HSE06@PBE predicts that α-quartz-type GaAsO₄ (#152) (+1.6% biaxial (10-10) strain at constant perpendicular cell length) has a calculated minimum direct energy gap of 5.155 eV.
PET-OMat-S+D3(BJ) (machine-learned potential) predicts that 1T-HfS₂ (+2% strain along [11-20], no Poisson relaxation) (remark: without LO-TO splitting) has a highest Γ-point phonon frequency of 329 cm^-1. Measurements on unstrained HfS2 (P-3m1) find a highest zone-centre phonon of 338 cm⁻¹ (Raman at room temperature).
MACE-MPA-0 (machine-learned potential) predicts that Pb₂SnHfO₆ (#123) (remark: without LO-TO splitting) has a highest Γ-point phonon frequency of 716 cm^-1.
PET-OMat-S (machine-learned potential) gives Li2BiNbO6 (R3) a lowest q = 0 optical phonon frequency ν_opt (minus sign if imaginary) of 142.6 cm^-1.